Simulation summary

Within SevenNet-l3i5 (machine-learned potential), CaGa₂Al₂ (space group C2/m, No. 12) is found to have a bulk modulus of 55 GPa. When ScN (Fm-3m) is measured, the bulk modulus is 221 GPa (powder, synchrotron XRD in a diamond anvil cell to 53.9 GPa). rock-salt ScN (space group Fm-3m) was studied in r2SCAN+SOC, where its bulk modulus equals 215 GPa. TaNbCN (space group P3m1, No. 156) was studied in PET-OMat-S (machine-learned potential), where its bulk modulus equals 301 GPa. Within RPBE, BaIn₂ (space group P4/nmm, No. 129) is found to have a bulk modulus of 26 GPa. Within PBE, B1 YN is found to have a bulk modulus of 160 GPa. CaZnO₂ (space group Cm, No. 8) was studied in MACE-MPA-0 (machine-learned potential), where its bulk modulus equals 93 GPa. Within r2SCAN, Al₄P₃N (space group P4̄3m, No. 215) is found to have a bulk modulus of 109 GPa. Within PBE, Mn₆FePd (space group Pm3̄, No. 200) (remark: not the ground state) is found to have a bulk modulus of 235 GPa. When AlN (wurtzite, P63mc) is measured, the bulk modulus is 210.4 GPa (derived from measured elastic constants). AlN (space group F-43m) was studied in PBEsol, where its bulk modulus equals 202 GPa. Within PET-OMAD-S (machine-learned potential), TiTa5C6 (space group P-3m1) is found to have a bulk modulus of 293 GPa. Al₂Pt (space group Fm3̄m, No. 225) (with the lattice vectors of Al₂Cu) was studied in r2SCAN, where its bulk modulus equals 205 GPa. Within PBE, RbGeBr₃ (space group Pm3̄m, No. 221) (with the lattice vectors of RbSnBr₃) is found to have a bulk modulus of 10 GPa. Zr3HfO8 (space group R-3m) was studied in SevenNet-0 (machine-learned potential), where its bulk modulus equals 229 GPa. InGaAlN₃ (space group Cm, No. 8) was studied in PBE, where its bulk modulus equals 157 GPa. Within LDA, L12 Pt₃Fe (space group Pm3̄m, No. 221) (remark: not the ground state; doubtful) is found to have a bulk modulus of 273 GPa. Ga₃P₂As (space group I4̄m2, No. 119) (with the lattice vectors of In₃P₂As) was studied in PBEsol, where its bulk modulus equals 21 GPa.